Simulation summary

compound; symmetry; system; experimental value; method; result
VSnO₄; C2/c; -; -; r2SCAN meta-GGA; V/N 15.7 Å3/atom
Sr3Rh2; P4/mbm; -; -; r2SCAN meta-GGA; bulk elastic modulus 36 GPa
LiNiVO4; Imma; -; -; a learned potential, on slabs that it relaxed and DFT didn't; "weighted surface energy ⟨γ⟩ from the Wulff construction (slabs optimised with an ML potential, not with DFT) 1.15 J m⁻²; fractional contribution of the dominant facet family to the Wulff surface area, using MLFF-relaxed rather than DFT-relaxed slabs 31 %; Wulff shape flatness (MLIP-relaxed slabs, no DFT relaxation) 1.1; elongation of the equilibrium crystal shape from slabs relaxed with a machine-learned potential rather than DFT 1.14; Wulff shape sphericity (MLIP-relaxed slabs, no DFT relaxation) 0.91"
Ta₄Hf₂C₅; C2/c; -; -; r2SCAN meta-GGA; bulk elastic modulus 255 GPa
Rb4BaSrTh2O8; C2/m; -; -; r2SCAN meta-GGA; "ρ 5.96 g/cc; E_hull (compound itself excluded from the hull) 9 meV/atom; E_coh 5.36 eV atom⁻¹"
Sc₂MgSe₄ spinel; -; -; -; r2SCAN+rVV10; V/N 24.6 Å3/atom
Nb₇V₈O₃₂P; P1; -; -; r2SCAN+U; "shear modulus μ 93 GPa; elastic modulus 240 GPa"
Ga₁₆PdCa₇Se₁₆S₁₆; P2; -; -; r2SCANh; net spin moment 0.00 Bohr magnetons per atom
Mg₃₄SiTe₃₆; Pm; -; -; HSE06 hybrid DFT; theoretical energy band gap 1.67 eV
NiLa₂Si₂; Cmcm; -; -; r2SCAN meta-GGA; E_f -0.64 eV atom⁻¹
trirutile Fe₂TeO₆; -; -; volume = 10.71 Å³/atom (diffraction); r2SCAN meta-GGA; V/N 10.8 Å3/atom
MgTiNb7Ge4C6; Pm; interstitial He; -; r2SCAN meta-GGA; "binding energy of a single interstitial He atom -0.57 eV; lattice volume expansion due to a single helium interstitial 5.7 Å^3; difference in total cell magnetic moment (with minus without one interstitial He atom) 0.00 Bohr magnetons"
WSr₃N₄; Pmn2₁; -; -; r2SCAN+rVV10; net spin moment 0.00 Bohr magnetons per atom
Nb₈Cu₂O₂₁; C2/m; -; -; r2SCAN meta-GGA; "energy of the self-trapped hole level above the valence band maximum 0.50 eV; self-trapping energy for holes 0.22 eV"
GeSO₇Se; P3̄; -; -; r2SCAN+rVV10; bulk elastic modulus 39 GPa
CdCu₁₆Sr₇Si₈Se₃₂; C2; -; -; r2SCANh; theoretical energy band gap 1.88 eV
MoNb₄Ge₃; I4/mcm; -; -; r2SCAN meta-GGA; net spin moment 0.00 Bohr magnetons per atom
Pd3Ga2Sn4; P-3m1; -; -; r2SCAN meta-GGA; "shear modulus μ 21 GPa; elastic modulus 60 GPa"
Pd₂La₃; C2/m; Hᵢ defect; -; r2SCAN meta-GGA; "binding energy of a single interstitial H atom 0.92 eV; lattice volume expansion due to a single hydrogen interstitial 4.2 Å^3; difference in total cell magnetic moment (with minus without one interstitial H atom) -0.63 Bohr magnetons"
Tl4ZrS4; P-421c; -; -; HSE06 hybrid DFT; theoretical Eg^dir 2.46 eV
Au₁₃AgCu₈Pd₂; Cmm2; (112) surface plane; -; r2SCAN meta-GGA; E_surf 1.13 J m⁻²
CoMn₃As₃; Pnma; (012) surface plane; -; r2SCAN meta-GGA; E_surf 0.82 J m⁻²
TaCrO₄; P4̄2₁m; -; -; r2SCAN meta-GGA; "ρ 7.57 g/cc; E_hull (compound itself excluded from the hull) 11 meV/atom; E_coh 6.63 eV atom⁻¹"
Cr2Zr2TiO12; C2/c; -; -; r2SCAN meta-GGA; V/N 18.1 Å3/atom
Zn₂Ir₅NbTa; C2/m; -; -; r2SCAN meta-GGA; E_f -0.52 eV atom⁻¹
ordered Mg₀.₂Zn₀.₈Te; P3m1; -; -; r2SCAN+rVV10; bulk elastic modulus 49 GPa
Cu₂SiS₃; Cmc2₁; -; -; r2SCAN meta-GGA; bulk elastic modulus 88 GPa
CaLu2O4; Fd-3m; -; CaLu2O4 (Pnma): volume = 13.29 Å³/atom (diffraction); r2SCAN meta-GGA; V/N 15.0 Å3/atom
La3InO6; Cmc21; -; -; r2SCAN meta-GGA; E_f -3.21 eV atom⁻¹
K2Au3Te3; P-62m; neutral K vacancy, K-rich; -; r2SCAN meta-GGA; defect formation energy 2.90 eV
AlGa₂N₃; I4̄m2; -; -; r2SCAN+rVV10; bulk elastic modulus 204 GPa
Pt₂Ti₁₂C₆N₅; R3̄m; -; -; r2SCAN meta-GGA; E_f -1.37 eV atom⁻¹